Calculated properties

LiGa2 in Fm-3m was studied in r2SCAN+D3(BJ), where its volume equals 16.7 A^3/atom.
Within WC, HfW3C2 in P63/mmc (-2% biaxial strain in the (0001) plane) is found to have a volume of 12.9 A^3/atom.
Within GGA-PBEsol, hexagonal close-packed Ni (spins alternating (11-20) planes) is found to have a D_calc of 9.415 g cm⁻³ and an avg. NN distance rNN of 2.437 Å. As measured, Ni (Fm-3m) has a density of 8.9 g/cm³ (fibre).
NbMoN2 in P63/mmc (+0.8% uniaxial strain along [0001]) was studied in GGA-PBE, where its near-Fermi-level density of states (DOS, window half-width ≈ 0.2 eV) equals 0.351 states/eV per atom, its total energy per atom referenced to zero strain equals 1.224 meV per atom and its applied uniaxial stress (σ > 0 for tension) equals 4.947 GPa.
Within EAM (force field), Fe2CoPd2Ni in Amm2 (+1.5% uniaxial strain along [010]) is found to have a total energy per atom referenced to zero strain of 0.742 meV per atom and an applied uniaxial stress (σ > 0 for tension) of 1.284 GPa.
A free-standing 2D crystal of ordered AlSe0.5S0.5 was studied in PET-OMAD-S (machine-learned potential), where its mean 2D Young's modulus equals 72.51 N/m.
Within DFT-LDA, KSrCO3F in P-6m2 (+4.5% uniaxial strain along [0001], other dimensions held) is found to have a computed band gap Eg of 4.02 eV. In experiments on unstrained KSrCO3F (P-6m2), the optical gap is 6.36 eV (single crystal, UV transmission cut-off wavelength).
Within DFT-LDA, InGaNAs in R3m is found to have a volume of 18.2 A^3/atom.